First-principles data

When VPt2 (I4/mmm) is calculated with HSE06, the formation energy per atom is -0.6 eV/atom. In experiments on VPt2 (Immm), the formation enthalpy is -111.6 kJ/mol (direct synthesis calorimetry at 1473 K).

When Ti4SiSn (C2/m) is calculated with HSE06, the formation energy per atom is -0.4 eV/atom.

When cubic ScHfRuNi (F-43m) is calculated with SOGGA, the formation energy per atom is -0.5 eV/atom.

When tetragonal HfAgPtZn (I-4m2) is calculated with r2SCAN+SOC, the formation energy per atom is -0.5 eV/atom.